Task: estimate the DFT-PBEsol result for CuAl2-type iron digermanide (3 GPa).
Answer: cell volume per atom 13.5 A^3/atom

Task: estimate the Stillinger-Weber (force field) result for ordered Cd$_{0.75}$Zn$_{0.25}$Se (space group I$\bar{4}$2m).
Answer: cell volume per atom 26.4 A^3/atom

Task: estimate the DFT-HSE06 result for ordered Mg$_{0.2}$Cd$_{0.8}$Se (space group R3m) (-2.4% equibiaxial strain in (0001)).
Answer: cell volume per atom 27.7 A^3/atom

Q: What does HSEsol give for Cd3 Sc4 Sn4 Zn1 (space group Imm2) (remark: doubtful: it relaxed to a cell whose proportions differ from the given one's by over 8%)?
A: The cell volume per atom is 21.3 A^3/atom.

Task: estimate the DFT-r2SCAN result for Al1 Ga1 S8 W2 (space group Cm).
Answer: cell volume per atom 19.2 A^3/atom

Task: estimate the MACE-MPA-0 (machine-learned potential) result for Cu2 Sn2 Zr1 (space group I4/mmm).
Answer: cell volume per atom 19.1 A^3/atom

Task: estimate the r2SCAN+D3(BJ) result for chalcopyrite AgInS2 (space group I-42d).
Answer: cell volume per atom 24.2 A^3/atom
When it is measured, the volume is 24.16 Å³/atom (diffraction).

Task: estimate the mBEEF result for Sc$_{2}$SiO$_{5}$ (scandium monosilicate) (space group I4$_{1}$/amd).
Answer: cell volume per atom 12.6 A^3/atom

Q: What does DFT-PBEsol give for RbLi2InBr5Cl (space group P1) (at 4 GPa)?
A: The cell volume per atom is 25.8 A^3/atom.

Task: estimate the r2SCAN+D3(BJ)-ATM result for Ag2 Cs1 O8 P2 Sc1 (space group P$\bar{3}$m1).
Answer: cell volume per atom 13.6 A^3/atom

Q: What does DFT-r2SCAN give for CdHfO$_{3}$ (cadmium hafnate) (space group Cmcm)?
A: The cell volume per atom is 12.3 A^3/atom.

Task: estimate the DFT-r2SCAN result for Zn2STe (space group P-4m2) (-0.8% uniaxial strain along [001]).
Answer: cell volume per atom 23.8 A^3/atom

Q: What does DFT (LDA) give for Hg3 Pb1 Te5 Zn1 (space group R3m)?
A: The cell volume per atom is 34.4 A^3/atom.

Q: What does GFN1-xTB (tight binding) give for GaN (gallium mononitride) (space group P4$_{2}$/mnm)?
A: The cell volume per atom is 13.6 A^3/atom.
In the lab, GaN (P63mc) shows a volume of 11.52 Å³/atom (diffraction).

Q: What does r2SCAN+D3(BJ) give for Ga1 In1 Se1 Te1 (space group P3m1) (-1.5% equibiaxial strain in (0001))?
A: The cell volume per atom is 29.4 A^3/atom.

Task: estimate the PET-OMat-S+D3(BJ) (machine-learned potential) result for As2 In3 P1 (space group Pmm2).
Answer: cell volume per atom 27.5 A^3/atom

Q: What does DFT-r2SCAN give for As2 Ga5 N2 Sb1 (space group R3m)?
A: The cell volume per atom is 19.0 A^3/atom.

Task: estimate the DFT-r2SCAN result for Ni1 Sb1 Ti1 (space group P6$_{3}$mc).
Answer: cell volume per atom 16.7 A^3/atom
Experimentally, Ni1 Sb1 Ti1 (F-43m) has a volume of 16.92 Å³/atom (diffraction).

Task: estimate the SevenNet-l3i5 (machine-learned potential) result for Ta2Ru (space group I4/mmm).
Answer: cell volume per atom 16.8 A^3/atom

Task: estimate the r2SCANh result for Eu1 H1 O1 (space group R$\bar{3}$m) (-3% equibiaxial strain in (0001)).
Answer: cell volume per atom 13.0 A^3/atom

Q: What does DFT-HSE06 give for Al5 As1 P2 Sb2 (space group R3m) (-3% equibiaxial strain in (0001))?
A: The cell volume per atom is 23.2 A^3/atom.

Task: estimate the DFT-PBEsol result for Al1 As4 In4 P1 (space group Imm2) (1.5 GPa).
Answer: cell volume per atom 25.8 A^3/atom

Task: estimate the r2SCAN+D4 result for SiO2 (space group Cc) (+1.6% biaxial strain in the (010) plane).
Answer: cell volume per atom 15.1 A^3/atom
Experiment gives unstrained SiO2 (Cc) a volume of 14.74 Å³/atom (diffraction).

Q: What does DFT-PBEsol give for Mg1 Pb2 S3 (space group P$\bar{3}$m1)?
A: The cell volume per atom is 22.9 A^3/atom.

Task: estimate the DFT-PBEsol result for chalcopyrite-type zinc tin antimonide (+3.6% equibiaxial strain in (001)).
Answer: cell volume per atom 32.0 A^3/atom

Task: estimate the DFT-PBEsol result for Al2 Ti1 Zn1 (space group I4/mmm).
Answer: cell volume per atom 15.5 A^3/atom

Task: estimate the SevenNet-l3i5+D3(BJ) (machine-learned potential) result for Ac1 Cu1 O6 Se1 (space group P312).
Answer: cell volume per atom 12.7 A^3/atom

Task: estimate the rigid-ion Morse (force field) result for BaAl$_{2}$O$_{4}$ (barium aluminum oxide) (space group Ama2) (+2% equibiaxial strain in (001)).
Answer: cell volume per atom 14.8 A^3/atom
In experiments on unstrained BaAl2O4 (P6322), the volume is 14.88 Å³/atom (diffraction).

Q: What does DFT-PBEsol give for Ag1 In1 Ti1 Zn1 (space group P4mm)?
A: The cell volume per atom is 16.9 A^3/atom.

Task: estimate the MACE-MPA-0 (machine-learned potential) result for As1 In1 O3 (space group R3m).
Answer: cell volume per atom 16.1 A^3/atom

Task: estimate the DFT-r2SCAN result for TaVPt6 (space group Cmmm) (+0.8% biaxial strain in the (001) plane).
Answer: cell volume per atom 15.4 A^3/atom

Q: What does PET-OMAD-S (machine-learned potential) give for Ca2 Hf3 Ir4 Zr1 (space group C222)?
A: The cell volume per atom is 21.6 A^3/atom.